Calculations on NbV2CN2 [Amm2] with r2SCAN meta-GGA yield a DOS within ~0.2 eV of EF of 0.573 states/eV per atom, an intraband plasma frequency ωp (isotropic average) of 3.249 eV and a ρ × λ (directional average) of 13.11 10⁻¹⁶ Ω m².
With r2SCAN meta-GGA, we obtain for SnCoGe [F-43m] a DOS within ~0.2 eV of EF of 0.514 states/eV per atom, a Fermi velocity averaged over the Fermi surface of 5.830 10⁵ m/s, an intraband plasma frequency ωp (isotropic average) of 5.209 eV and a ρ × λ (directional average) of 11.15 10⁻¹⁶ Ω m².
With HSE06+D3(BJ), we obtain for 2H-tantalum(IV) sulfide (+3% uniaxial strain along [1-100], other dimensions held) a DOS within ~0.2 eV of EF of 0.625 states/eV per atom, a total energy per atom referenced to zero strain of 10.99 meV/atom and a tension-positive uniaxial stress of 6.563 GPa.
Calculations on Cu2VTeS3 [Cm] (+0.75% biaxial strain in the (001) plane) with HSE06+D3(BJ) yield a DOS within ~0.2 eV of EF of 0.337 states/eV per atom, a total energy per atom referenced to zero strain of 0.687 meV/atom and a mean in-plane stress σ∥ (positive = tensile) of 0.705 GPa.
With AM05, we obtain for Cu2ZnSnS4 [P-42m] a DOS within ~0.2 eV of EF of 0.079 states/eV per atom and an energy per atom referenced to the I-4 structure of 5.47 meV/atom.
Calculations on Sn2C [I-4m2] with HSE06 hybrid DFT yield a DOS within ~0.2 eV of EF of 0.293 states/eV per atom.
Calculations on WMoSiGe3 [Cm] (+0.5% uniaxial strain along [100]) with DFT (PBEsol) yield a DOS within ~0.2 eV of EF of 0.211 states/eV per atom, a total energy per atom referenced to zero strain of 0.454 meV/atom and a tension-positive uniaxial stress of 1.866 GPa.
With DFT (PBEsol), we obtain for Ta3RuVN5 [P3m1] a DOS within ~0.2 eV of EF of 0.393 states/eV per atom.
Calculations on MoRhPt2Al4 [P4mm] with optB86b-vdW yield a DOS within ~0.2 eV of EF of 0.603 states/eV per atom.
Calculations on Ca2PtN2 [I4/mmm] with r2SCAN-L yield a DOS within ~0.2 eV of EF of 0.803 states/eV per atom.
Calculations on V2Ni2PtPd [Pmm2] (-0.5% biaxial strain in the (100) plane) with OFR2 yield a DOS within ~0.2 eV of EF of 0.829 states/eV per atom, a total energy per atom referenced to zero strain of 0.827 meV/atom and a mean in-plane stress σ∥ (positive = tensile) of -2.082 GPa.
Calculations on CaPtGeSi2 [I4mm] (on the lattice of CaNiGeSi2) with DFT (PBEsol) yield a DOS within ~0.2 eV of EF of 0.243 states/eV per atom.
Calculations on ZrV3B4 [Pmm2] with HSE06 hybrid DFT yield a DOS within ~0.2 eV of EF of 0.255 states/eV per atom.
With MS-PBEl, we obtain for Au2Sn [I4/mcm] (remark: doubtful) a DOS within ~0.2 eV of EF of 0.314 states/eV per atom.
Calculations on InGa2BAs4 [R3m] (-0.8% biaxial strain in the (0001) plane) with DFT (PBEsol) yield a DOS within ~0.2 eV of EF of 0.037 states/eV per atom, a total energy per atom referenced to zero strain of 1.301 meV/atom and a mean in-plane stress σ∥ (positive = tensile) of -1.218 GPa.
With r2SCAN meta-GGA, we obtain for Pd2PtCu [P4/mmm] (on the lattice of Pd2PtAu) a DOS within ~0.2 eV of EF of 1.477 states/eV per atom and a Fermi velocity averaged over the Fermi surface of 2.580 10⁵ m/s.
With HSE06 hybrid DFT, we obtain for ZrCuIn [F-43m] (on the lattice of ZrAuIn) a DOS within ~0.2 eV of EF of 0.156 states/eV per atom and a Fermi velocity averaged over the Fermi surface of 2.799 10⁵ m/s.
With PBEsol+U, we obtain for ScNi4Ag [F-43m] (on the lattice of NdNi4Ag) a DOS within ~0.2 eV of EF of 1.188 states/eV per atom.
With DFT (PBEsol), we obtain for L12 trinickel aluminide (+3.6% biaxial strain in the (110) plane, other dimensions held) a DOS within ~0.2 eV of EF of 0.938 states/eV per atom, a Fermi velocity averaged over the Fermi surface of 2.289 10⁵ m/s, a spin polarisation in the vicinity of the Fermi level of -45.01 %, a maximum local spin moment of 0.271 Bohr magnetons, a total energy per atom referenced to zero strain of 38.89 meV/atom and a mean in-plane stress σ∥ (positive = tensile) of 14.52 GPa. Experimentally, unstrained Ni3Al (cubic Cu3Au type (L1_2), Pm-3m) has an ordered moment of 0.075 μB (for Ni, magnetisation).
Calculations on TiTa3Nb4 [P4/mmm] with DFT (PBEsol) yield a DOS within ~0.2 eV of EF of 1.619 states/eV per atom, a G_Hill of 42.04 GPa, a Hill-averaged Young's modulus of 117.0 GPa, an elastic stiffness coefficient c11 of 230.7 GPa, an elastic stiffness coefficient c12 of 160.7 GPa and an elastic stiffness coefficient c13 of 150.0 GPa.
Calculations on Sn2CuIn [P4/mmm] (on the lattice of Ag2CuIn) with DFT-LDA yield a DOS within ~0.2 eV of EF of 0.366 states/eV per atom.
Calculations on Y3PdZn2 [P-3m1] with DFT (PBEsol) yield a DOS within ~0.2 eV of EF of 0.572 states/eV per atom, a G_Hill of 36.41 GPa, a Hill-averaged Young's modulus of 94.51 GPa, an elastic stiffness coefficient c11 of 130.6 GPa, an elastic stiffness coefficient c12 of 56.61 GPa and an elastic stiffness coefficient c13 of 47.61 GPa.
With HSEsol, we obtain for LaNi3Zn2 [P6/mmm] a DOS within ~0.2 eV of EF of 0.292 states/eV per atom.
Calculations on IrNiCu [I4mm] (at 10 GPa) with r2SCAN+SOC yield a DOS within ~0.2 eV of EF of 1.193 states/eV per atom and a Fermi velocity averaged over the Fermi surface of 2.660 10⁵ m/s.